When PuZnSrO5 in C2/c, No. 15 is calculated with r2SCAN, the electron density-of-states effective mass is 6.1 m_e, the N_c at room temperature is 3.8e+20 cm^-3, the splitting between the lowest CB and the next like-spin CB is 0.04 eV, the m_h is 25 m_e, the hole DOS mass m_dh is 13 m_e and the hole effective density of states (Nv) at room temperature is 1.1e+21 cm^-3. When SrPmAgTe3 in P21/m is calculated with r2SCAN+rVV10, the mean atoms-in-molecules (AIM) basin volume for Ag is 21.5 Å³, the mean atoms-in-molecules (AIM) basin volume for Sr is 20.7 Å³, the mean atoms-in-molecules (AIM) basin volume for Pm is 20.2 Å³ and the mean atoms-in-molecules (AIM) basin volume for Te is 44.0 Å³. We ran r2SCAN+rVV10 on Cu2SiTe4 in P-42m, No. 111 and found that its DOS at E_F is 0.65 per eV per atom. We ran r2SCAN on LuPrO3 perovskite and found that its B_0 is 158 GPa. When ScMgAu2Ga2 in P-3m1 is calculated with r2SCAN, the spectral width of the hyperbolic regime is 0.00 eV and the mean imaginary dielectric constant ε₂ due to interband transitions at wavelengths of 800 to 2500 nm is 22. We ran r2SCAN on KNbSe2 in P63/mmc and found that its V/N is 22.9 A^3/atom. As measured, KNbSe2 (P63/mmc) has a volume of 22.34 Å³/atom (diffraction). We ran r2SCAN+rVV10 on LaGeBi in Cmcm, No. 63 and found that its electronic density of states N(E_F) with SO coupling is 0.31 per eV per atom. We ran r2SCAN on K2WO9P2 in C2/c, No. 15 and found that its calculated minimum vertical band gap in the presence of SOC is 4.22 eV. When C28H14Cl2N4 in P-1, No. 2 is calculated with r2SCAN+rVV10, the V/N is 10.5 A^3/atom. Experimentally, it has a volume of 11.19 Å³/atom (274 K, diffraction). We ran r2SCAN on TaMn2Ag2S6 in C2/m, No. 12 and found that its n(Ag 4d) per atom summed over filled states is 9.8, its silver 4d band centre (filled states only, Fermi level at zero) is -3.78 eV, its n(Mn 3d) per atom summed over filled states is 5.3, its manganese 3d band centre (filled states only, Fermi level at zero) is -3.27 eV, its n(Ta 5d) per atom summed over filled states is 3.5 and its n(S 3p) per atom summed over filled states is 4.8. When Pd3NiSb12 in R-3, No. 148 is calculated with r2SCAN+rVV10, the DOS at E_F is 0.56 per eV per atom. When Au2CuGeSe4 in I-4, No. 82 is calculated with r2SCAN, the CIELAB lightness L* is 55, the CIELAB a* (+ red, − green) is 5, the color parameter b* is -10 and the CIELAB chroma C* is 11. We ran r2SCAN on Ag3Au4Ge in I4/mmm and found that its principal component of the electric field gradient at the germanium site is 2.80 ×10²¹ V/m², its Ge-site field-gradient asymmetry parameter is 0.00, its magnitude of the Ge quadrupole coupling constant is 13.3 MHz and its Ge NQR frequency ν_NQR (highest line) is 2.21 MHz. When PdTaZr2 in P4/mmm, No. 123 is calculated with r2SCAN, the DOS at E_F is 0.79 per eV per atom. When Ga2Sc5Ge2 in Cmce, No. 64 is calculated with r2SCAN, the C_abs/V of a small sphere in water (400–700 nm) is 19 μm²/μm³ and the C_abs/V of a small sphere in water (700–1350 nm) is 6.1 μm²/μm³. When Sr2CuTaO6 in C2/m is calculated with r2SCAN, the effective hole mass along a direction tilted 2° from the normal to the b–c plane is 0.58 m_e, the m_h* (2° from c) is 3.8 m_e and the hole eff. mass (b direction) is 4.4 m_e. We ran HSE06 on (O2)ZrF5 in Cmmm and found that its largest sphere-integrated O moment magnitude is 0.30 μB. When Sr2NiZn6Ga in R-3m is calculated with r2SCAN, the imaginary part of the dielectric constant due to interband transitions at 3 eV is 13 and the imaginary part of the dielectric constant due to interband transitions at 5 eV is 4.3. When CoAgF3 in P-1, No. 2 is calculated with r2SCAN+U, the ∂E_g/∂p is 6.7 meV/GPa, the calculated volumetric deformation potential of the energy gap is -0.52 eV, the calculated dE_g^dir/d ln V is 0.92 eV, the log-log slope of magnetic moment versus volume is 0.00 and the B is 77.7 GPa. We ran r2SCAN on Ag2Pd5Nb in I4/mmm, No. 139 and found that its B_0 is 163 GPa. When Rb2AsI5 in I4mm, No. 107 is calculated with r2SCAN+rVV10, the m_e* is 0.55 m_e. When Au3Pd2Ba in P6/mmm, No. 191 is calculated with r2SCAN (remark: metallic, and in good metals electrons carry most of the heat), the B/G is 2.69, the longitudinal elastic wave velocity (v_l) is 3.57 km s⁻¹, the speed of sound (transverse waves) is 1.78 km s⁻¹, the average sound velocity is 2.00 km s⁻¹, the θ_Debye is 216 K and the glass limit of κ_lat is 0.52 W/(m K). We ran r2SCAN on Hf3ScMg2N6 in C2/m, No. 12 and found that its principal component of the electric field gradient at the magnesium site is -0.02 ×10²¹ V/m², its principal component of the electric field gradient at the scandium site is 0.23 ×10²¹ V/m², its Sc-site field-gradient asymmetry parameter is 0.17, its magnitude of the Sc quadrupole coupling constant is 1.23 MHz and its Sc NQR frequency ν_NQR (highest line) is 0.263 MHz. We ran r2SCAN+rVV10 on La5As4S in Immm, No. 71 and found that its mean atoms-in-molecules (AIM) basin volume for La is 22.9 Å³, its mean atoms-in-molecules (AIM) basin volume for As is 35.1 Å³ and its mean atoms-in-molecules (AIM) basin volume for S is 30.8 Å³. We ran r2SCAN on ZnNiTi4 in P4/mmm, No. 123 and found that its mean imaginary dielectric constant ε₂ due to interband transitions at wavelengths of 800 to 2500 nm is 39. We ran r2SCAN+U on CeLaBr5 in P2_1/m, No. 11 and found that its electron m* (∥ b) is 20 m_e. We ran r2SCAN on Zr3PN6 in Cmc21 and found that its unscreened Drude plasma energy is 2.43 eV, its minimum unscreened ħω_p over polarizations is 0.57 eV, its lowest plasmon frequency is 13.37 eV, its solar absorptance α_s (opaque) is 71 %, its visible light transmittance of a 10 nm film is 78 % and its spectral width of the hyperbolic regime is 1.06 eV. We ran r2SCAN on HfCeLi2Se4 in P2/m, No. 10 and found that its ΔE_f is -1.64 eV per atom. We ran r2SCAN+rVV10 on C18H14N4O2S in P-1, No. 2 and found that its V/N is 9.9 A^3/atom. We ran r2SCAN+U on CrMnTl2F6 in I4/mmm, No. 139 and found that its calculated band gap is 1.33 eV. We ran r2SCAN on CaPt3O4 in Pm-3n and found that its average QTAIM charge of Ca is 1.60 e, its average QTAIM charge of Pt is 0.82 e and its average QTAIM charge of O is -1.01 e. When Ru2CoNb in P4/mmm, No. 123 is calculated with r2SCAN, the average QTAIM charge of Nb is 1.30 e, the average QTAIM charge of Co is -0.15 e and the average QTAIM charge of Ru is -0.58 e.